First-principles data

At the PET-OMat-S (machine-learned potential) level, Fe₃Pt [Immm] shows a volume of 13 Å³/atom. In the lab, Fe3Pt (Pm-3m) shows a volume of 12.97 Å³/atom (diffraction).

At the MACE-MPA-0 (machine-learned potential) level, BaAuGe₃ [I4mm] shows a volume of 24 Å³/atom.

At the PET-OMat-S (machine-learned potential) level, MgZn₅Se₂Te₄ [P3m1] (uniaxially strained by +2.25% along [11̄00]) shows a volume of 29 Å³/atom.

According to MACE-MPA-0 (machine-learned potential), RhCo₃Al₄ [P4/mmm] (uniaxially strained by +1.5% along [001]) has a volume of 12 Å³/atom.